When Na3Li(SO4)2·6H2O (R3c) is calculated with r²SCAN, the lattice parameter a is 8.370 Å and the cell parameter along the c axis is 30.038 Å. As measured, Na3Li(SO4)2·6H2O (R3c) has a = 8.44, c = 30.19 Å.
When ZnMoO<sub>4</sub> (P-1) is calculated with r²SCAN, the lattice parameter a is 6.955 Å, the lattice parameter b is 8.341 Å, the cell parameter along the c axis is 9.695 Å, the unit-cell parameter α is 96.59 degrees, the ∠(a, c) is 107.03 degrees and the γ is 101.72 degrees.
We ran BEEF-vdW on wolframite-type MnWO4 and found that its lattice parameter a is 4.842 Å, its lattice parameter b is 5.871 Å, its cell parameter along the c axis is 5.038 Å and its ∠(a, c) is 90.94 degrees. As measured, it has a = 4.823, b = 5.753, c = 4.992 Å (monoclinic wolframite, 1.5 K, diffraction, on the paper's own axes).
We ran HSE on 1T-SnSe2 (P-3m1) and found that its lattice parameter a is 3.825 Å and its cell parameter along the c axis is 6.935 Å. Measurements on it find a = 3.807, c = 6.128 Å (diffraction).
We ran PBE0 on FeTe2O5Br (P21/c) and found that its lattice parameter a is 13.573 Å, its lattice parameter b is 6.622 Å, its cell parameter along the c axis is 14.502 Å and its ∠(a, c) is 108.23 degrees.
We ran vdW-DF3-opt2 on double perovskite Ba<sub>2</sub>NiWO<sub>6</sub> and found that its lattice parameter a is 8.053 Å. As measured, it has a = 8.067 Å (powder XRD).
When Li<sub>2</sub>Pt<sub>3</sub>B (P4<sub>3</sub>32) is calculated with BLYP, the lattice parameter a is 6.942 Å. Experiment gives it a = 6.755 Å.
We ran LDA on NbRh3 (Pm-3m) and found that its lattice parameter a is 3.820 Å. In the lab, it shows a = 3.857 Å (diffraction).
We ran rev-vdW-DF2 on AlB2-type YSi<sub>2</sub> and found that its lattice parameter a is 4.093 Å and its cell parameter along the c axis is 3.931 Å. Experiment gives it a = 3.85, c = 4.14 Å (diffraction).
When K<sub>2</sub>SiO<sub>3</sub> (P2<sub>1</sub>/c) is calculated with optB86b-vdW, the lattice parameter a is 6.264 Å, the lattice parameter b is 12.746 Å, the cell parameter along the c axis is 15.732 Å and the ∠(a, c) is 107.46 degrees.
We ran vdW-DF2 on LiClO<sub>4</sub> (Pnma) and found that its lattice parameter a is 8.793 Å, its lattice parameter b is 6.889 Å and its cell parameter along the c axis is 4.901 Å. Experiment gives it a = 8.657, b = 6.913, c = 4.832 Å (diffraction, on the paper's own axes).
We ran HSEsol on chiolite Na<sub>5</sub>Al<sub>3</sub>F<sub>14</sub> and found that its lattice parameter a is 6.945 Å and its cell parameter along the c axis is 10.350 Å. When it is measured, a = 7.014, c = 10.402 Å (chiolite, single crystal, 298 K, X-ray diffraction).
We ran SCAN on ZrIr (Pm-3m) and found that its lattice parameter a is 3.280 Å. In experiments on ZrIr (Pm-3m), a = 3.318 Å (diffraction).
When Heusler Ni2HfAl (Fm-3m) is calculated with BEEF-vdW, the lattice parameter a is 6.110 Å. In the lab, it shows a = 6.08 Å.
When rock-salt CaSe is calculated with OFR2, the lattice parameter a is 5.866 Å. In the lab, it shows a = 5.91 Å (host lattice for dilute Eu2+ doping).
We ran rev-vdW-DF2 on antifluorite Mg<sub>2</sub>Ge (Fm-3m) and found that its lattice parameter a is 6.382 Å. Measurements on it find a = 6.384 Å (antifluorite).
We ran revPBE on NaH<sub>3</sub>Se<sub>2</sub>O<sub>6</sub> (P2<sub>1</sub>/c) (remark: it relaxed far from the starting structure) and found that its lattice parameter a is 6.068 Å, its lattice parameter b is 5.646 Å, its cell parameter along the c axis is 11.899 Å and its ∠(a, c) is 116.61 degrees.
When Ti<sub>4</sub>Ni<sub>2</sub>O (Fd-3m) is calculated with r2SCAN+D3, the lattice parameter a is 11.212 Å. In experiments on Ti4Ni2O (Fd-3m), a = 11.3 Å (E9_3).
We ran revPBE+D3 on antiferroelectric orthorhombic PbHfO<sub>3</sub> and found that its lattice parameter a is 5.863 Å, its lattice parameter b is 11.772 Å and its cell parameter along the c axis is 8.205 Å. Measurements on it find a = 5.84, b = 11.706, c = 8.175 Å (diffraction, on the paper's own axes).
We ran AM05 on hexagonal PtSn and found that its lattice parameter a is 4.118 Å and its cell parameter along the c axis is 5.429 Å. Experiment gives it a = 4.111, c = 5.439 Å (NiAs type (B8), X-ray diffraction).
We ran HSEsol on InNbO4 (P2/c) and found that its lattice parameter a is 4.816 Å, its lattice parameter b is 5.739 Å, its cell parameter along the c axis is 5.102 Å and its ∠(a, c) is 91.04 degrees. As measured, it has a = 4.843, b = 5.771, c = 5.149 Å (powder X-ray diffraction at ambient conditions, on the paper's own axes).
We ran r²SCAN on Cu3N (Pm-3m) and found that its lattice parameter a is 3.793 Å. As measured, it has a = 3.813 Å (anti-ReO3 type).
When RbCu2VS4 (Ama2) is calculated with GGA-PBE, the lattice parameter a is 7.532 Å, the lattice parameter b is 18.718 Å and the cell parameter along the c axis is 5.432 Å. Experimentally, it has a = 7.382, b = 18.187, c = 5.413 Å (293 K, diffraction, on the paper's own axes).
We ran OFR2 on CoP<sub>2</sub> (P2<sub>1</sub>/c) and found that its lattice parameter a is 5.513 Å, its lattice parameter b is 5.515 Å, its cell parameter along the c axis is 5.583 Å and its ∠(a, c) is 114.29 degrees. Experimentally, it has a = 5.55, b = 5.54, c = 5.61 Å (powder, on the paper's own axes).
We ran rev-vdW-DF2 on AlBr<sub>3</sub> (P2<sub>1</sub>/c) and found that its lattice parameter a is 7.480 Å, its lattice parameter b is 6.917 Å, its cell parameter along the c axis is 10.090 Å and its ∠(a, c) is 96.73 degrees.
We ran r2SCANh on In<sub>6</sub>S<sub>7</sub> (P2<sub>1</sub>/m) and found that its lattice parameter a is 9.151 Å, its lattice parameter b is 3.899 Å, its cell parameter along the c axis is 17.374 Å and its ∠(a, c) is 101.93 degrees. Experiment gives it a = 9.088 Å (on the paper's own axes).
We ran r2SCANh on AgBiP2Se6 (R-3) and found that its lattice parameter a is 6.702 Å and its cell parameter along the c axis is 41.914 Å. Experiment gives it a = 6.652, c = 39.615 Å (293 K, diffraction).
When hexagonal YMnO<sub>3</sub> (P6<sub>3</sub>cm) is calculated with BEEF-vdW, the lattice parameter a is 6.191 Å and the cell parameter along the c axis is 11.542 Å. In the lab, YMnO3 (P63cm) shows a = 6.121, c = 11.4 Å (hexagonal, 6 K, neutron powder diffraction).
We ran GGA-PBE on orthorhombic YF<sub>3</sub> and found that its lattice parameter a is 6.180 Å, its lattice parameter b is 6.922 Å and its cell parameter along the c axis is 4.851 Å. In experiments on it, a = 6.367, b = 6.858, c = 4.393 Å (orthorhombic beta-YF3 type, 293 K, Pnma setting, X-ray diffraction, on the paper's own axes).
When perovskite ErFeO<sub>3</sub> is calculated with r²SCAN, the lattice parameter a is 5.574 Å, the lattice parameter b is 7.556 Å and the cell parameter along the c axis is 5.212 Å. When it is measured, a = 5.593, b = 7.602, c = 5.269 Å (295 K, powder XRD, on the paper's own axes).
When alpha-BaZn<sub>2</sub>As<sub>2</sub> (Pnma) is calculated with vdW-DF2, the lattice parameter a is 10.530 Å, the lattice parameter b is 4.417 Å and the cell parameter along the c axis is 11.365 Å. Measurements on BaZn2As2 (Pnma) find a = 10.01, b = 4.246, c = 10.91 Å (diffraction, on the paper's own axes).
We ran PBE+D3 on NaB3O5 (P21/c) and found that its lattice parameter a is 8.971 Å, its lattice parameter b is 11.114 Å, its cell parameter along the c axis is 12.156 Å and its ∠(a, c) is 90.12 degrees.